Simulation summary

Sr$_2$Ca$_2$MgAg (P$\bar{1}$, triclinic) by r2SCAN → volume 38.3 Å³ per atom
SrCaZnN$_2$ (I4mm, tetragonal) by HSE06 → volume 17.7 Å³ per atom
CaZnSn (F$\bar{4}$3m, cubic) by PET-MAD-S 1.6 (machine-learned potential) → volume 24.6 Å³ per atom; vs expt.: CaZnSn (P63mc): volume 23.86 Å³/atom (diffraction)
Hf$_2$Ti$_2$Te$_5$SSe$_2$ (P1, triclinic) by rev-vdW-DF2 → volume 26.5 Å³ per atom
HfZrNi$_2$Ge$_2$ (Pmn2$_1$, orthorhombic) by PBEsol → volume 15.1 Å³ per atom
CeAl$_2$Ge$_2$ (P$\bar{3}$m1, trigonal) by r2SCAN → volume 21.8 Å³ per atom
NaGdSe2 (R-3m) by PBEsol → volume 25.4 Å³ per atom
MnNiSe$_3$ (R$\bar{3}$, rhombohedral) by PBEsol → volume 17.2 Å³ per atom
Ti$_5$Pd (Cmmm, orthorhombic) by PET-OMAD-S (machine-learned potential) → volume 16.0 Å³ per atom
RbPt$_2$Se$_3$ (R$\bar{3}$m, rhombohedral) by PBEsol → volume 26.6 Å³ per atom
Sr$_2$Pt$_2$Sb$_3$As (Amm2, orthorhombic) by PBEsol → volume 25.0 Å³ per atom
Pd4Ag5 (I4/mmm) by MACE-MPA-0 (machine-learned potential) → volume 16.7 Å³ per atom
K$_2$Sr$_2$STe$_2$ (Immm, orthorhombic) by r2SCAN → volume 36.9 Å³ per atom
HfCrP (P$\bar{6}$2m, hexagonal) by PBEsol → volume 13.9 Å³ per atom
Li2BrI (Cm) by HSE06 → volume 28.8 Å³ per atom
UPdAu$_4$ (F$\bar{4}$3m, cubic) by SevenNet-0 (machine-learned potential) → volume 19.9 Å³ per atom
Ag4Cu3 (I4mm) by r2SCAN → volume 14.8 Å³ per atom
Cu$_3$Pd$_5$Sn$_3$ (Cm, monoclinic) by r2SCAN+rVV10 → volume 15.4 Å³ per atom
In$_3$PSb$_2$ (Cm, monoclinic) by r2SCAN → volume 31.8 Å³ per atom
VNbO$_4$ (C2/m, monoclinic) by SevenNet-l3i5 (machine-learned potential) → volume 13.4 Å³ per atom
Mg$_2$Cd$_3$Se$_2$Te$_3$ (Cm, monoclinic) by HSE06 → volume 31.7 Å³ per atom
Cd$_3$HgS$_3$Te (P1, triclinic) by r2SCAN → volume 27.9 Å³ per atom
Co$_3$AgCu$_3$ (R3m, rhombohedral) by r2SCAN → volume 12.1 Å³ per atom
PtSe$_2$Br$_2$ (C2/m, monoclinic) by r2SCAN+rVV10 → volume 24.7 Å³ per atom
ZrSiGe (Pm) by PBEsol → volume 17.0 Å³ per atom
La$_5$TlS$_4$ (I4/m, tetragonal) by PET-MAD-S 1.6 (machine-learned potential) → volume 27.4 Å³ per atom
Cs2AsP2 (C2/m) by HSE06 → volume 38.2 Å³ per atom
Ag$_4$Cd$_2$SnPbTe$_8$ (Amm2, orthorhombic) by SevenNet-l3i5 (machine-learned potential) → volume 35.7 Å³ per atom
AgCu$_3$Au$_4$Sn$_4$ (C2/m, monoclinic) by r2SCAN → volume 18.7 Å³ per atom
WIr2Al (P4/mmm) by PET-MAD-S 1.6 (machine-learned potential) → volume 14.2 Å³ per atom
Cd$_3$PbSnSe$_2$Te$_3$ (C2, monoclinic) by r2SCAN → volume 28.2 Å³ per atom
CaZnSbH (R3m, rhombohedral) by HSE06 → volume 21.6 Å³ per atom